{"compound": "Zn3Ir3Ni2", "space_group": "No. 123", "method": "r²SCAN", "cell volume per atom [Å3/atom]": 12.8}
{"compound": "SnAlInZnN4", "space_group": "No. 7", "method": "r2SCAN+rVV10", "cell volume per atom [Å3/atom]": 13.0}
{"compound": "MgCu2SiTe4", "space_group": "No. 121", "method": "r2SCAN+rVV10", "cell volume per atom [Å3/atom]": 27.4}
{"compound": "Sr2Nd2O5", "space_group": "Cmcm", "method": "r²SCAN", "cell volume per atom [Å3/atom]": 16.9}
{"compound": "Sn2Sr6O", "space_group": "No. 14", "method": "r²SCAN", "cell volume per atom [Å3/atom]": 32.8}
{"compound": "AlV2Se4", "space_group": "P-1", "method": "r2SCAN+rVV10", "cell volume per atom [Å3/atom]": 19.6}
{"compound": "La3AsSe3", "space_group": "R3c", "method": "r²SCAN", "cell volume per atom [Å3/atom]": 27.1}
{"compound": "ZnCdSiO4", "space_group": "No. 62", "method": "r²SCAN", "cell volume per atom [Å3/atom]": 11.9}
{"compound": "AlMg2Ca2LiN4", "space_group": "No. 14", "method": "r²SCAN", "cell volume per atom [Å3/atom]": 12.3}
{"compound": "Pd2Na4P4H", "space_group": "No. 128", "method": "r2SCAN+rVV10", "cell volume per atom [Å3/atom]": 16.0}
{"compound": "In3Ce7O2", "space_group": "No. 139", "method": "r²SCAN", "cell volume per atom [Å3/atom]": 26.8}
{"compound": "V2C", "space_group": "P-3m1", "method": "r²SCAN", "cell volume per atom [Å3/atom]": 10.8, "experiment": "V2C (Pbcn): volume 10.99 Å³/atom (diffraction)"}